Simulation summary

Eu2AsH2 in P-3m1 was studied in r2SCAN, where its ρ equals 6.22 g/cc, its energy above the lowest-energy combination of other phases equals 71 meV atom⁻¹, its energy of cohesion equals 3.28 eV/atom and its DOS at the Fermi level equals 0.91 per eV per atom.
Within r²SCAN, from the elastic constants, cubic RuBaO3 is found to have a polycrystalline P-wave velocity V_P of 6.48 km/s, a shear-wave speed in the polycrystal of 3.69 km/s and an elastic Debye temperature of 520 K.
When Sb2O3 (Fd-3m) is measured, the volume is 17.17 Å³/atom (diffraction). Within PBE, Sb2O3 in Pnma is found to have a volume of 19 Å3/atom.
InYSe2Br2 in Pmm2 was studied in HSE06, where its calculated minimum direct band gap equals 1.70 eV.
TiMgLi2O4 in P4/nmm was studied in r2SCAN, where its magnetization M equals 0.0 μB/atom.
CoCrO5P in C2/c was studied in r²SCANh, where its calculated minimum direct band gap equals 3.40 eV and its ρ equals 4.31 g/cc.
Within r2SCAN, Ra2ScTaO6 in Fm-3m is found to have a volume of 14 Å3/atom.
ThTiGeO6 in Cm (element: Th) was studied in PBEsol, harmonic, where its lowest Γ-point optical phonon frequency (PBEsol, negative if imaginary) equals 118 cm⁻¹, its GGA-PBEsol frequency of the top Gamma-point phonon excluding the LO shift equals 751 cm⁻¹, its minimum phonon wavenumber over wave vectors that double the unit cell (DFT-PBEsol, negative when imaginary) equals 49 cm⁻¹, its largest imaginary phonon frequency from PBEsol (shown as negative, 0 if none) equals 0 cm⁻¹, its upper edge of the PBEsol phonon spectrum equals 763 cm⁻¹ and its ⟨ω_ph⟩ from PBEsol equals 364 cm⁻¹.
Within r2SCAN, W2TaC2 in Cmcm is found to have a formation energy per atom of -0.1 eV/atom.
Within r2SCAN, CrO in P42/mmc is found to have a volume of 12 Å3/atom.
LiRh8 in P-3m1 (no spin) was studied in r2SCAN, where its formation energy per atom equals 0.0 eV/atom.
In experiments on NbLiO3 (R3c), the shear modulus is 68 GPa and the Young's modulus is 170 GPa. Within r2SCAN, trigonal NbLiO3 is found to have a shear modulus of 67.1 GPa and a tensile modulus of 169 GPa.
LiBF4 in Cc was studied in HSE06, where its calculated E_gap equals 10.4 eV.
Within r²SCAN+D4, N4S4O3 in Cm is found to have a ρ of 2.00 g/cc and an energy above the lowest-energy combination of other phases of 639 meV atom⁻¹.
IrSm in Pm-3m was studied in r2SCAN, where its volume equals 21 Å3/atom.
Within r2SCAN, TlCr5Se8 in C2/m is found to have a net magnetisation per magnetic atom with non-collinear spins allowed of 3.00 μ_B.